[PBE] ScBiFe2O6 (R3), neutral Bi vacancy, 40-atom cell: cell spin magnetic moment = 2.993 μ_B, maximum spin magnetic moment on a single atom = 3.724 μ_B
[PBEsol+U] MoWO6 (molybdenum tungsten oxide) (P4mm, #99) (remark: doubtful): harmonic average of the effective mass of holes over crystal directions = 1.661 m_e
[PBEsol+D3(BJ)] In2PBr(100) surface (Pmn21, #31), 4.1 Å film: surface energy γ = 0.36 J/m^2
[LDA] BiTe (bismuth monotelluride) (P-3m1, #164), neutral interstitial carbon atom, 36-atom cell, Bi-rich (remark: doubtful: it includes the strain energy of another functional's geometry): defect formation energy = 5.11 eV
[PET-MAD-S 1.6 (machine-learned potential)] W2Si3C5 (P3m1): modulus of rigidity (Hill average) = 117.7 GPa, Hill-averaged Young's modulus = 302.1 GPa, stiffness matrix element C11 = 408.9 GPa, stiffness matrix element C12 = 139.3 GPa, stiffness matrix element C13 = 125.0 GPa, stiffness matrix element C33 = 501.1 GPa
[PBE] intermetallic AgAl5 (C2/m, #12): DOS within ~0.2 eV of E_F = 0.348 states/eV per atom
[LDA] Cu (copper), (111)-oriented slab, about 8 Å thick, with Pd for the outermost Cu: DOS within ~0.2 eV of E_F = 0.435 states/eV per atom
[PW91] Ta5NbC6 (Pmmm), Mo substituting for Ta (site 3 of 3), 10% Mo: DOS within ~0.4 eV of E_F = 0.339 states/eV per atom
[r2SCAN] anatase IrO2 (I41/amd), (110) surface, 8.2 Å film: average nearest-neighbor distance ⟨d_NN⟩ = 1.923 angstrom, distance between the top and bottom atomic planes of the slab = 7.025 angstrom, minimum interatomic distance = 1.876 angstrom
[PBE] IrPt2NiAl4 (Pmm2): DOS within ~0.4 eV of E_F = 0.382 states/eV per atom
[HSEsol] SiGe (P63mc): theoretical band gap = 1.00 eV [observed: Si0.5Ge0.5 (alloy, amorphous): optical gap = 1.45 eV (film, hydrogenated a-Si,Ge:H, about 50 at.% Ge, glow discharge, Tauc plot)]
[PET-OMat-S (machine-learned potential)] VSiC2(11-20) surface (R3m, #160), 4.6 Å film: surface energy γ = 2.06 J/m^2
[PBE] In2Al3N5 (indium aluminum nitride) (R-3m, #166), neutral nitrogen vacancy defect (site 1 of 3), 40-atom cell: theoretical widest gap in the density of states around E_F = 1.406 eV, theoretical ε(lowest unoccupied) − ε(highest occupied) = 0.000 eV
[PBE] monoclinic GaAlO3(110) surface, 11.6 Å film: electron affinity χ = 3.87 eV
[PBEsol] intermetallic TiNiGa(10-10) surface (P-62m, #189), 17.4 Å film: DOS within ~0.2 eV of E_F = 0.768 states/eV per atom
[PBE0] ScYO3 (scandium yttrium oxide) (R32, #155): theoretical band gap = 6.99 eV [observed: ScYO3 (amorphous): band gap = 6.0 eV (film)]
[PBE] Cu3PS4 (Pmn21), neutral H interstitial, 32-atom cell (remark: doubtful): cell spin magnetic moment = 0.412 μ_B, maximum spin magnetic moment on a single atom = 0.065 μ_B
[MACE-MPA-0 (machine-learned potential)] BiSbTe3 (P2/m, #10), ultrathin sheet, 3 layers (remark: doubtful: it includes the strain energy of another functional's geometry): energy of cleavage = 0.03 J/m^2
[HSE06@PBE] Cs2O (dicesium oxide) (R-3m, #166): theoretical direct band gap = 2.329 eV [observed: smallest direct gap = 2.2 eV (powder, 4.2 K, optical absorption)]
[r²SCAN+D4] Cs2FCl (R-3m, #166), neutral fluorine vacancy defect, under -1.2% of biaxial strain in the (0001) plane (on the ordered crystal's own axes), 28-atom cell, from the pure elements (remark: doubtful: it includes the strain energy of another functional's geometry): defect formation energy = 6.60 eV
[r2SCAN] BaSi6N8O (Cm): theoretical widest gap in the density of states around E_F = 4.791 eV, theoretical ε(lowest unoccupied) − ε(highest occupied) = 4.791 eV
[PBE+D3(BJ)] 3R-tungsten(IV) sulfide (R3m, #160): theoretical band gap = 0.89 eV [observed: optical gap = 2.07 eV (3R)]
[PBEsol] TaNiSi (F-43m), (110) surface, 6.0 Å film: surface energy γ = 2.19 J/m^2
[PBEsol] BeZn3S3Se (R3m, #160): theoretical band gap = 1.83 eV